First-principles data

Formula	Space group	Case	Method	Result	measured
FeAs2	Pnnm	-	GW (G0W0@PBE)	calculated band gap 0.5 eV	band gap 0.22 eV (marcasite/loellingite type, thermal gap, from slope Eg/2kT, intrinsic above 170 K, resistivity vs temperature)
CrN	I4/mmm	-	DFT-PBE	volume 9 Å³ per atom	CrN (Fm-3m): volume 8.92 Å³/atom (diffraction)
rhombohedral BiO2Rb	R-3m, rhombohedral	-	MACE-MPA-0 (machine-learned potential)	lowest optical phonon at the zone centre (negative if imaginary) -80.94 cm⁻¹	-
rhombohedral MgSiAs2 (magnesium silicon arsenide)	R-3m, rhombohedral	biaxially strained by +1% in the (0001) plane	DFT-PBEsol	lattice constant a 3.663 Å; lattice constant c 19.53 Å; density 4.440 g/cm³; mean distance to the nearest neighbour 2.608 Å; shortest distance from Mg to its first shell of neighbours 2.805 Å; longest distance from Mg to its first shell of neighbours 2.805 Å	-
hexagonal ZrSiO4 (zirconium orthosilicate)	P6_3mc, hexagonal	-	DFT-PBEsol	lattice constant a 5.829 Å; lattice constant c 9.493 Å; density 2.179 g/cm³; mean distance to the nearest neighbour 1.678 Å	ZrSiO4 (zircon, I41/amd): density 4.68 g/cm³ (298 K, approximate)
orthorhombic AlAs4Ga3	Amm2, orthorhombic	+6.75% [100]/[010] shear strain	DFT-HSE06	calculated smallest direct gap 1.147 eV	Ga0.75Al0.25As (alloy, F-43m): band gap 1.81 eV (film, 300 K, direct, reflectivity)
Sb2Te3 (antimony tritelluride)	-	sheet, biaxial strain ε_∥ = -1.5%	DFT (LDA)	electron affinity 4.2 eV	-
MgCdTe2	P-4m2	-	HSE06@PBE	calculated band gap 2.1 eV	-
trigonal Ge2SiSn	P3m1, trigonal	-	DFT-PBEsol	energy of formation 0.1 eV per atom	-
Pt2Si	I4/mmm	+0.8% biaxial strain in the (110) plane	PET-MAD-S 1.6 (machine-learned potential)	volume 16 Å³ per atom	unstrained Pt2Si (I4/mmm): volume 15.49 Å³/atom (diffraction)
monoclinic ZrO2 (zirconium oxide)	C2/m, monoclinic	-	DFT-PBE	energy of formation -3.4 eV per atom	ZrO2 (monoclinic, P21/c): formation enthalpy -3.73 eV/atom (298 K)
orthorhombic AsGa2P	Cmm2, orthorhombic	under uniaxial strain of -2% in the [100] direction	DFT-PBE	calculated smallest direct gap 1.138 eV	GaP0.5As0.5 (alloy, F-43m): smallest direct gap 2.04 eV (polycrystal, 1e+17 carriers per cm³, 300 K, electroreflectance)
tetragonal BaO6SrZr2	P4/mmm, tetragonal	under uniaxial strain of +1.6% in the [100] direction	HSE06@PBE	calculated smallest direct gap 5.395 eV	-
orthorhombic MoO9W2	Cmmm, orthorhombic	-2.25% biaxial strain parallel to (001), zero out-of-plane strain	HSE06@PBE	calculated band gap 1.9 eV	-
Pt2NiCd	C2/m	+1% biaxial strain in the (010) plane	revTPSS	density of states within about 0.2 eV of the Fermi level 1.026 states/eV per atom; mean Fermi velocity 3.249 10⁵ m/s; energy relative to the unstrained cell 2.753 meV/atom; mean in-plane stress, positive in tension 3.247 GPa	-
monoclinic HfZrO4 (hafnium zirconate)	Pc, monoclinic	under uniaxial strain of -0.5% in the [001] direction	PET-MAD-S 1.6 (machine-learned potential)	energy relative to the unstrained cell 0.263 meV/atom; uniaxial stress, positive in tension -1.539 GPa	-
orthorhombic Ag4Fe6Na	Fddd, orthorhombic	-	DFT-PBE	volume 17 Å³ per atom	-
monoclinic Ge2Pd5PtSi	Pm, monoclinic	+2% strain along [100], no Poisson relaxation	PET-OMat-S (machine-learned potential)	energy relative to the unstrained cell 3.312 meV/atom; uniaxial stress, positive in tension 3.307 GPa	-
PdTe2	Pbca	at 1 GPa	PET-MAD-S 1.6 (machine-learned potential)	volume 25 Å³ per atom	PdTe2 (P-3m1) at ambient pressure: volume 23.90 Å³/atom (113 K, diffraction)
orthorhombic Ni3Rb2S4	Fmmm, orthorhombic	under uniaxial strain of -0.75% in the [010] direction	vdW-DF-cx	volume 21 Å³ per atom	-
trigonal CdS4Zn3	P3m1, trigonal	-	WC	bulk modulus 83 GPa	-
tetragonal In (indium metal)	I4_1/amd, tetragonal	-	DFT-PBE	density of states within about 0.2 eV of the Fermi level 0.563 states/eV per atom; mean Fermi velocity 12.54 10⁵ m/s	-
cubic Sb (elemental antimony)	Pm-3m, cubic	-	DFT-PBEsol	bulk modulus 64 GPa	Sb (R-3m): bulk modulus 39.8 GPa
beta-molybdenum(IV) telluride	-	-	rev-vdW-DF2	density of states within about 0.4 eV of the Fermi level 0.382 states/eV per atom	-